rev-vdW-DF2 predicts that the (101̄0) surface of trigonal BCNb₂Ta₂ (P3̄m1, #164) (8.1 Å film) has a density of states within about 0.2 eV of the Fermi energy of 0.785 states/eV per atom.
HSE06@PBE gives the (101̄0) surface of wurtzite aluminium nitride (P6₃mc, #186) (8.1 Å film) a theoretical bandgap energy of 3.79 eV. Experiment gives bulk AlN (2H, P63mc) a band gap of 6.05 eV (direct).
r²SCAN gives orthorhombic ordered In₀.₅Ga₀.₅P₀.₅As₀.₅ (Pmm2, #25) a length of lattice vector a of 4.063 Å, a lattice constant b of 4.088 Å and a unit cell dimension c of 5.821 Å.
DFT-LDA predicts that the (1 0 0) surface of tetragonal BCaGeP (P4/nmm, #129) (8.0 Å film) (remark: doubtful) has a density of states within about 0.2 eV of the Fermi energy of 0.276 states/eV per atom.
vdW-DF-cx gives a sheet of rucklidgeite (Bi₂PbTe₄) (2 layers) an EA of 4.52 eV.
DFT-LDA gives orthorhombic scandium vanadium telluride (ScVTe₁₀) (Amm2, #38) a magnetic moment of 0.06 Bohr magnetons per atom.
r²SCAN predicts that the (100) surface of FeB-type TiSi (Pnma) (9.8 Å film) has a surface energy per unit area of 2.47 J m-2.
GGA-PBE gives the (112̄0) surface of hexagonal Y₂In intermetallic (P6₃/mmc, #194) (8.0 Å film) a density of states within about 0.2 eV of the Fermi energy of 1.295 states/eV per atom.
HSEsol gives monoclinic S₄Se₂Sn₃Te₂Ti (Cm, #8) a theoretical bandgap energy of 0.00 eV.
HSEsol predicts that a (11-20) film of lithium gallium ditelluride (about 11 Å thick (on the ordered crystal's own axes), with Se for the outermost Te) has a theoretical bandgap energy of 1.43 eV.
PBE+D3(BJ) predicts that a neutral O vacancy (next to 2 Cu) in Sn3CuO4 (P4mm) (32-atom cell) has a density of states within about 0.4 eV of the Fermi energy of 0.174 states/eV per atom.
r²SCAN predicts that the (110) surface of C (Fd-3m) (7.5 Å film, hydrogen-capped) has an E_surf with the bulk solid and H₂ molecules as reference states of -0.798 J m-2.
GGA-PBE predicts that cubic Ta₃Sn intermetallic (Pm3̄n, #223) (remark: doubtful: the average over energy may be far from the value at the Fermi level itself, and can even change the other way) has a density of states within about 0.4 eV of the Fermi energy of 0.901 states/eV per atom.
HSE06@PBE gives a sheet of CdI2-type platinum(IV) oxide (2 layers) a theoretical bandgap energy of 3.00 eV. Experimentally, PtO2 (P-3m1) has a band gap of 1.8 eV (nanostructure, quoted from Jin et al.).
RPBE gives neutral Sc on the In site (Sc(In)) (site 2 of 3) in rhombohedral scandium indium oxide (ScIn₃O₆) (R3, #146) (30-atom cell, from the pure elements) (remark: doubtful: it includes the strain energy of another functional's geometry) an E_f of -4.96 eV.
HSE gives the (0001) surface of hexagonal lanthanum(III) chloride (P6₃/m, #176) (4.3 Å film) an EA of 2.61 eV.
r2SCAN+rVV10 gives a substitutional Br impurity at the S site (Br(S)) (next to 2 Pd and 1 Pt) in monoclinic PdPtS₂Te₂ (Pm, #6) (1 in 8) a density of states within about 0.4 eV of the Fermi energy of 0.367 states/eV per atom.
r²SCAN gives trigonal Al₄In₄N₁₂Sc₃Y (P3m1, #156) a volume of 11.0 Å³/atom.
HSE06@PBE predicts that the (1 1 0) surface of zincblende Si₀.₅Ge₀.₅ (F4̄3m, #216) (5.9 Å film, hydrogen-capped) has a valence band maximum below the vacuum level of 5.05 eV.
HSE06@PBE gives the (100) surface of stishovite (SiO2) (P42/mnm) (8.4 Å film) an EA of 3.51 eV. As measured, SiO2 (amorphous) has an electron affinity of 0.9 eV (298 K).
GGA-PBEsol gives neutral interstitial Te (Teᵢ) in tetragonal ordered Zn₀.₅Cd₀.₅Te (I4̄2d, #122) (32-atom cell) a maximum change in position of a host atom of 1.372 Å.
vdW-DF-cx gives a sheet of rhombohedral cadmium(II) chloride (R3̄m, #166) (2 layers) a valence band maximum below the vacuum level of 7.92 eV.
r²SCAN gives the (1 0 0) surface of tetragonal iron cobalt boride (FeCoB₂) (I4̄m2, #119) (7.3 Å film) (remark: doubtful) a WF of 4.76 eV.
GGA-PBEsol predicts that AlIn3P3As (Amm2) has a theoretical density of 4.544 g cm⁻³, an average nearest-neighbor distance of 2.483 Å, a length of lattice vector a of 4.116 Å, a lattice constant b of 8.232 Å, a unit cell dimension c of 11.63 Å and a mean interatomic distance between indium and its 4 nearest neighbouring atoms of 2.553 Å.
r²SCAN gives the (112̄0) surface of trigonal gallium aluminum arsenide (GaAl₂As₃) (P3m1, #156) (8.0 Å film) a valence band maximum below the vacuum level of 5.51 eV.
GGA-PBEsol gives tetragonal AlBP₂ (P4̄m2, #115) (remark: doubtful) a mean electronic dielectric constant ε_∞ of 10.24 and a direction-averaged n(0) of 3.200.
GGA-PBEsol gives orthorhombic cobalt tungsten phosphide (CoWP) (Pnma, #62) a volume of 11.9 Å³/atom.
GGA-PBEsol predicts that the (0 0 1) surface of orthorhombic titanium niobium nitride (Ti₂NbN₃) (Immm, #71) (18.2 Å film) has a density of states within about 0.2 eV of the Fermi energy of 0.429 states/eV per atom.
PW91 predicts that P substituting for O (next to 2 Nb and 1 Ta) in TaNbO5 (Pmn21) (1 in 20) has a total magnetic moment per cell of 1 μ_B and a largest local magnetic moment (spin contribution) of 0.718 μ_B.
GGA-PBE predicts that trigonal strontium cerium oxide (P3m1, #156) has a volume of 15.7 Å³/atom.
optB88-vdW predicts that Nb substituting for Zr in ZrTiS4 (P-3m1) (1 in 4) (remark: doubtful: it includes the strain energy of another functional's geometry) has a substitution energy of 1.67 eV.
rev-vdW-DF2 gives a sheet of monoclinic ordered SnSe₀.₂₅S₀.₇₅ (Pm, #6) (2 layers) an average nearest-neighbor distance of 2.661 Å, a height difference Δz between the highest and lowest atoms of 19.89 Å and an average spacing between neighboring layers of 11.38 Å.